tetragonal UNCl (P4/nmm) by DFT (PBEsol) → volume 16.9 Å³ per atom; vs experiment: volume 17.97 Å³/atom (diffraction)
tetragonal La-Pb compound LaPb (I41/amd) by PET-OMat-S (machine-learned potential) → volume 32.5 Å³ per atom
orthorhombic La-Pt-Ni compound La4PtNi3 (Pmm2) by SOGGA → volume 22.1 Å³ per atom
tetragonal Rb2CdCl2Br2 (I4/mmm) by hybrid DFT (HSE06) → volume 34.1 Å³ per atom
tetragonal W-Ir compound WIr8 (I4/mmm) by PET-MAD-S 1.6 (machine-learned potential) → volume 14.4 Å³ per atom
hexagonal Ca-Hg compound CaHg2 (P6/mmm) by DFT (r2SCAN) → volume 25.3 Å³ per atom
triclinic Li4Tl2Al2SeS7 (P1) by DFT (PBEsol) → volume 21.9 Å³ per atom
triclinic Na-Ni-In compound NaNi2In2 (P-1) by hybrid DFT (HSE06) → volume 19.9 Å³ per atom
rhombohedral Y-Ir-Rh compound Y2Ir3Rh (R-3m) by DFT (PBEsol) → volume 17.4 Å³ per atom
hexagonal Er (P63/mmc) by MACE-MPA-0 (machine-learned potential) → volume 30.5 Å³ per atom; vs experiment: volume 30.64 Å³/atom (diffraction)
BeCdZnTe3 (P3m1) by DFT (r2SCAN) → volume 28.7 Å³ per atom
CsTlCdTiO4 (I-4) by DFT-LDA → volume 17.9 Å³ per atom